Simulation summary

In experiments on Nd3Ga5O12 (Ia-3d), the refractive index is 1.985 (powder, at 589 nm, grain immersion) and the electronic permittivity is 3.72 (garnet). When Nd3Ga5O12 [Ia-3d] is calculated with r2SCAN shifted to the HSE06 gap (remark: 4f levels left out), the long-wavelength index of refraction is 1.92, the electronic contribution to the dielectric constant is 3.68, the index of refraction at 589 nm is 1.95, the Abbe number is 45, the absorption threshold for vertical transitions at α = 1 μm⁻¹ is 4.98 eV and the calculated absorption edge offset above Eg is 0.01 eV.
When Cd2 F9 Ni1 Tl3 [P3̄m1] is calculated with r2SCAN+U shifted to the HSE06 gap, the long-wavelength index of refraction is 1.79, the electronic contribution to the dielectric constant is 3.20, the index of refraction at 589 nm is 1.82, the long-wavelength birefringence is 0.001, the birefringence (λ = 589 nm) is 0.001 and the Abbe number is 33.